DFT results

MACE-MPA-0 (machine-learned potential) predicts that TaTiV2O8 (Cm, No. 8) (remark: without LO-TO splitting) has a highest zone-center phonon of 831 cm-1. DFT (PBEsol) predicts that HfSn3O8 (Cmmm, No. 65) has a hole mass (harmonic mean over directions) of 1.555 m_e. r2SCAN+D4 predicts that trigonal Se (P3221) (remark: doubtful: it relaxed to a cell whose proportions differ from the given one's by over 8%) has a volume of 27.3 Å³/atom. Experimentally, it has a volume of 27.26 Å³/atom (diffraction). DFT-LDA gives LiCuSn (P63/mmc, No. 194) (remark: doubtful) a density of states within about 0.2 eV of the Fermi level of 0.251 states/eV per atom. HSE06@PBE predicts that MgZnSe2 (P-4m2, No. 115) ((100) biaxial strain, ε = +0.5%) has a calculated smallest direct gap of 2.595 eV. DFT (PBEsol) predicts that In5GaNAs5 (Cm, No. 8) (-0.75% strain applied along the [001] axis) has an energy relative to the unstrained cell of 0.252 meV/atom and a uniaxial stress, positive in tension of -0.406 GPa. PBE+D3 predicts that orthorhombic silicon(IV) sulfide (remark: doubtful: it includes the strain energy of another functional's geometry) has a formation energy of -0.74 eV/atom. Experiment gives it a formation enthalpy of -250.6 kJ/mol (298 K). DFT (PBEsol) predicts that TiSiC2 (P63mc) (+1.5% biaxial strain in the (0001) plane) has a volume of 11.8 Å³/atom. DFT (PBEsol) gives K2TaNbO6 (P4/mmm, No. 123) ((001) biaxial strain, ε = +2%) a lowest optical phonon at the zone centre (negative if imaginary) of -268.8 cm⁻¹, a mean electronic relative permittivity of 6.130 and a long-wavelength refractive index (mean over directions) of 2.476. In the lab, KTa0.5Nb0.5O3 (alloy) shows a refractive index of 2.275 (film, at 488 nm). DFT-LDA gives RuCo (Pm, No. 6) ((001) biaxial strain, ε = -0.75%) a density of states within about 0.2 eV of the Fermi level of 1.379 states/eV per atom, a spin polarisation near the Fermi level of -1.08 % and a largest spin moment on one atom of 1.037 μB. DFT (PBEsol) predicts that CsPbBr2I (P4/mmm) (-1.6% uniaxial strain along [110]) (remark: doubtful: the k-mesh, or the interpolation on it, may be too coarse) has a mean electronic relative permittivity of 4.562 and a long-wavelength refractive index (mean over directions) of 2.136. DFT (PBEsol) predicts that InGa6As7 (R3m, No. 160) has a volume of 23.5 Å³/atom. DFT (PBE) predicts that NaCl-type potassium bromide (at a pressure of 4 GPa) has an electron effective mass of 0.36 m_e. Measurements on KBr (Fm-3m) at ambient pressure find an electron mass of 0.7 m_e (polaron mass, low temperature, cyclotron resonance). DFT (PBE) gives ZrTaSi2 (R-3m, No. 166) a volume of 18.3 Å³/atom. DFT (PBEsol) gives CsKHCl (P4mm, No. 99) (+2.4% strain applied along the [001] axis) a lattice constant a of 4.344 Å, a lattice constant c of 7.074 Å, a density of 2.593 g/cm³, a mean distance to the nearest neighbour of 2.879 Å, a shortest distance from H to its first shell of neighbours of 2.651 Å and a longest distance from H to its first shell of neighbours of 2.651 Å. DFT (PBE) gives Sc2InN3 (I4/mmm, No. 139) ((001) biaxial strain, ε = -1%) an energy relative to the unstrained cell of 2.916 meV/atom and a mean in-plane stress, positive in tension of -3.777 GPa. SevenNet-0+D3(BJ) (machine-learned potential) predicts that indium oxide chloride (InOCl) (Fddd, No. 70) has a formation energy of -1.30 eV/atom. EAM (force field) predicts that Fe4Co3Pt (Cmmm) has a volume of 11.4 Å³/atom. revPBE gives RuNiCo2 (P4/mmm, No. 123) a density of states within about 0.2 eV of the Fermi level of 1.324 states/eV per atom, a mean Fermi velocity of 2.759 10⁵ m/s, a spin polarisation near the Fermi level of 8.35 % and a largest spin moment on one atom of 1.350 μB. r2SCAN+rVV10 predicts that CdSn3O4 (P4mm, No. 99) (remark: without LO-TO splitting) has a highest zone-center phonon of 546 cm-1. DFT (PBE) predicts that TaMn3B4 (Pm, No. 6) has a largest spin moment on one atom of 1.240 μB. r2SCAN meta-GGA gives ScFe6Sn6 (P6/mmm) a magnetic moment of 1.09 μB/atom. PET-OMat-S (machine-learned potential) predicts that Fe6AgSn4 (R-3m, No. 166) (remark: without LO-TO splitting) has a highest zone-center phonon of 246 cm-1. PBE+D3(BJ) gives Mg3Al2N4 (C2/c) (-1.5% uniaxial strain along [001]) a calculated smallest direct gap of 2.970 eV.